First-principles data

crystal, symmetry, method, remark, formation energy [eV/atom], experiment
hexagonal PtTe2, P6_3/mmc, MACE-MPA-0 (machine-learned potential), doubtful: it includes the strain energy of another functional's geometry, -0.14, "PtTe2 (P-3m1): formation enthalpy -81 kJ/mol (powder, 298.15 K, calorimetry)"
tetragonal Mn7Pd9, I4/mmm, HSE06, -, -0.72, -